Task: estimate the r2SCAN+U result for Ba2CrO6Y in Fm-3m.
Answer: net magnetic moment μ 0.1 μB per atom

Q: What does r²SCAN give for LaPt2AlGe in P4/nmm?
A: The E_f is -1.1 eV/atom.

Q: What does HSE06 give for bromellite (beryllium monoxide)?
A: The calculated band-gap energy is 9.6 eV.
In experiments on it, the band gap is 10.5 eV (wurtzite, approximate value).

Q: What does r2SCAN+U give for Mn4NaO8 in P2 (remark: the magnetic order is undecided)?
A: The net magnetic moment μ is 0.0 μB per atom.

Task: estimate the r²SCAN result for FeOsSi2 in P4/mmm.
Answer: volume per atom 12 Å3/atom

Task: estimate the PBEsol+DMFT at 600 K, paramagnetic result for cobalt(II) tantalate in P4_2/mnm.
Answer: maximum root-mean-square z component of the instantaneous local moment in DMFT 2.89 μ_B, largest long-time local moment (z component, paramagnetic DMFT) 2.9 μ_B and PM-phase electronic gap within DMFT 2.7 eV
In the lab, it shows a band gap of 3.22 eV (trirutile, powder, UV-Vis diffuse reflectance).

Q: What does PBE linear response give for NiRhO3 in R-3 (transition: Curie)?
A: The linear-response Curie–Weiss temperature Θ_CW is 307 K, the magnon band width W_mag (linear-response method) is 284 meV and the spin wave stiffness coefficient calculated by the linear-response method is 601 meV Å².

Q: What does HSE06 give for lithium tetrathiophosphate in Pmn2_1?
A: The net magnetic moment μ is 0.0 μB per atom.

Q: What does PBE give for HSb3Sr5 in P6_3/mcm?
A: The E_f is -1.0 eV/atom.

Q: What does r2SCAN+rVV10 give for CuFe2LiTe4 in I-42m?
A: The calculated band-gap energy is 0.5 eV.

Q: What does r2SCAN+rVV10 give for TlMo3Se3 in P63/m?
A: The E_f is -0.6 eV/atom.

Q: What does HSEsol give for Rb2PtBrCl3 in Amm2?
A: The calculated band-gap energy is 3.3 eV.

Q: What does r2SCAN+rVV10 give for CdIn2PbTe4 in R3m?
A: The net magnetic moment μ is 0.0 μB per atom.

Task: estimate the r2SCAN+U+rVV10 result for iron dichloride in P4_2/nmc.
Answer: net magnetic moment μ 0.0 μB per atom
When FeCl2 (R-3m) is measured, the saturation moment per atom is 1.467 μB (single crystal, in a saturating field, 4.2 K, saturation magnetisation above the metamagnetic transition).

Task: estimate the HSE06+D3 result for antimony sulphoiodide in Pnma.
Answer: net magnetic moment μ 0.0 μB per atom

Q: What does r²SCAN give for Y3FeNi2Al3 in P-62m?
A: The volume per atom is 18 Å3/atom.

Q: What does r²SCAN give for RhSi3Y in I4mm?
A: The ρ_calc is 5.44 g/cm3, the decomposition energy (negative if stable) is 11 meV atom⁻¹, the cohesive energy per atom is 5.52 eV/atom and the DOS at the Fermi level is 0.29 per eV per atom.

Q: What does r²SCAN give for IrLiZn2 in Fm-3m?
A: The volume per atom is 13 Å3/atom.

Task: estimate the rev-vdW-DF2 result for Cl6NS2Sb in Immm.
Answer: ρ_calc 2.69 g/cm3 and decomposition energy (negative if stable) 88 meV atom⁻¹

Q: What does r²SCAN give for CuGaS4Sn in I-4?
A: The volume per atom is 22 Å3/atom.

Q: What does PBEsol give for SrMgVN3 in P21?
A: The E_f is -1.1 eV/atom.

Task: estimate the r²SCAN result for BrCl2Sc2 in C2/m.
Answer: net magnetic moment μ 0.0 μB per atom

Q: What does r²SCAN give for Li3BN2 in I-42d?
A: The net magnetic moment μ is 0.0 μB per atom.

Task: estimate the PBE result for Ba2O9V5 in P4/mmm.
Answer: largest site-resolved magnetic moment 0.21 μ_B, magnetic polarization J 0.00 T and abs((N_↑ − N_↓)/(N_↑ + N_↓)) at E_F 0.0 %